Computed values

At the DFT (r2SCAN) level, a neutral Ca vacancy defect in tetragonal Cu<sub>2</sub>CaSiS<sub>4</sub> in I-42m, tetragonal (32-atom simulation cell) shows a total spin magnetic moment of the cell of 1.989 μB and a largest on-site spin moment of 0.132 μB.
According to DFT (r2SCAN), Ni6Fe4CoPt in P1 has an average nearest-neighbor distance around Pt (CN = 12) of 2.569 Å.
According to DFT-PBEsol, chalcopyrite AgGaS2 in I-42d has a G<sub>Hill</sub> of 21.90 GPa, an isotropic Young's modulus in the Voigt–Reuss–Hill (VRH) scheme of 59.69 GPa, a C<sub>11</sub> of 94.23 GPa, a C<sub>12</sub> of 65.17 GPa, a C<sub>13</sub> of 62.70 GPa and a C<sub>33</sub> of 85.57 GPa. Experimentally, it has a shear modulus of 19 GPa, a Young's modulus of 52 GPa, a C11 of 86.5 GPa (chalcopyrite), a C12 of 58.4 GPa (tetragonal, single crystal, 298 K), a C13 of 59.6 GPa (average of published measurements) and a C33 of 75.1 GPa (chalcopyrite).
According to DFT (r2SCAN), substitutional Br on the Te site (site 1 of 4) in rhombohedral Cd<sub>7</sub>Se<sub>3</sub>Te<sub>4</sub> in R3m, rhombohedral (1 out of 12) has a length of lattice vector a of 4.519 Å, a c lattice constant of 77.39 Å, an average distance from the dopant site to its 4 nearest neighbors of 2.939 Å and a relative variation of the volume per atom of 0.580 %.
At the optB88-vdW level, the (100) surface of tetragonal PdZn<sub>3</sub> intermetallic in I4/mmm, tetragonal (3.8 Å slab) (remark: doubtful: it includes the strain energy of another functional's geometry) shows a surface formation energy of 1.09 J m⁻².
According to r2SCAN+SOC, the (10-10) surface of hexagonal palladium platinum germanide PdPtGe in P6<sub>3</sub>mc, hexagonal (7.1 Å slab) has an electron work function of 4.61 eV.
According to DFT (r2SCAN), substitutional S on the Cl site in hexagonal francium cadmium chloride FrCdCl<sub>3</sub> in P6<sub>3</sub>/mmc, hexagonal (1 out of 18) has a total spin magnetic moment of the cell of 0.999 μB and a largest on-site spin moment of 0.536 μB.
According to DFT (r2SCAN), the (110) surface of monoclinic lanthanum cobalt nitride La<sub>6</sub>Co<sub>2</sub>N in C2/m, monoclinic (7.5 Å slab) has an electron work function of 2.50 eV.
According to DFT (LDA), the (001) surface of tetragonal RhIn<sub>4</sub> intermetallic in P4/mmm, tetragonal (17.9 Å slab) has an electron work function of 4.18 eV.
At the DFT (r2SCAN) level, the (110) surface of orthorhombic TiV<sub>2</sub>Ir intermetallic in Ama2, orthorhombic (3.9 Å slab) shows a mean nearest-neighbour (NN) spacing of 2.282 Å, a slab thickness between the outermost nuclei of 2.693 Å and a minimum atomic pair distance r<sub>min</sub> of 2.033 Å.
According to hybrid DFT (HSE06), substitutional Br on the Te site in trigonal platinum bismuth telluride Pt<sub>3</sub>Bi<sub>4</sub>Te<sub>2</sub> in P31m, trigonal (1 out of 6) has a ΔE<sub>sub</sub> of 0.39 eV.
At the HSEsol level, LaPdSn in Pnma shows a V/N of 23.7 A^3/atom.
According to hybrid DFT (HSE06), the (100) surface of Ni5In in Cmmm (7.3 Å film) has a mean density of states in a window of roughly ±0.2 eV centred on E<sub>F</sub> of 0.265 states/eV per atom, a spin polarization near E<sub>F</sub> of 11.90 % and a largest on-site spin moment of 0.960 μB.
According to DFT (LDA), an ultrathin sheet of Ge<sub>2</sub>SSe has a theoretical largest gap near E<sub>F</sub> of 1.033 eV and a theoretical energy of the lowest unoccupied state relative to the highest occupied state of 1.033 eV.
At the MACE-MPA-0 (machine-learned potential) level, substitutional Ir on the Pd site in monoclinic cesium palladium antimonide Cs<sub>2</sub>PdSb<sub>2</sub> in C2/c, monoclinic (1 out of 6) shows a ΔE<sub>sub</sub> of 1.33 eV.
At the hybrid DFT (HSE06) level, neutral antisite Rh on the Au sublattice (site 1 of 2) in rhombohedral Ba<sub>8</sub>RhAu<sub>4</sub> intermetallic in R-3m, rhombohedral (26-atom simulation cell) shows a mean density of states in a window of roughly ±0.4 eV centred on E<sub>F</sub> of 0.644 states/eV per atom.
At the MACE-MPA-0 (machine-learned potential) level, a neutral O vacancy (site 2 of 5) in Sc2AlNbO7 in Cm (33-atom cell, from the pure elements) shows a defect formation enthalpy ΔH<sub>f</sub> of 5.65 eV.
According to DFT-PBEsol, monoclinic zirconium tantalum carbide Zr<sub>4</sub>Ta<sub>2</sub>C<sub>5</sub> in C2/m, monoclinic has a bulk modulus B of 226 GPa.
At the MEAM (force field) level, orthorhombic PdNi<sub>2</sub> intermetallic in Immm, orthorhombic shows a V/N of 12.4 A^3/atom.
At the vdW-DF-C09 level, an ultrathin sheet of rhombohedral ScHCl in R-3m, rhombohedral (3L) shows a theoretical band gap of 0.00 eV.
According to r2SCAN+SOC, the (001) surface of tetragonal La<sub>4</sub>Y<sub>4</sub>Sc intermetallic in I4/mmm, tetragonal (5.1 Å slab) (remark: doubtful: it includes the strain energy of another functional's geometry) has a surface formation energy of 0.84 J m⁻².
At the hybrid DFT (HSE06) level, rhombohedral V<sub>3</sub>Mo<sub>4</sub> intermetallic in R-3, rhombohedral shows a mean density of states in a window of roughly ±0.4 eV centred on E<sub>F</sub> of 0.602 states/eV per atom.
At the DFT (LDA) level, monoclinic cobalt trichloride (CoCl<sub>3</sub>) in C2/m, monoclinic shows a theoretical smallest valence-to-conduction band gap at the same k-point of 0.917 eV.
According to DFT-PBEsol, the (110) surface of Bi2Ge2O7 in C2/m (11.3 Å film) has an ionization potential (IP) of 6.20 eV.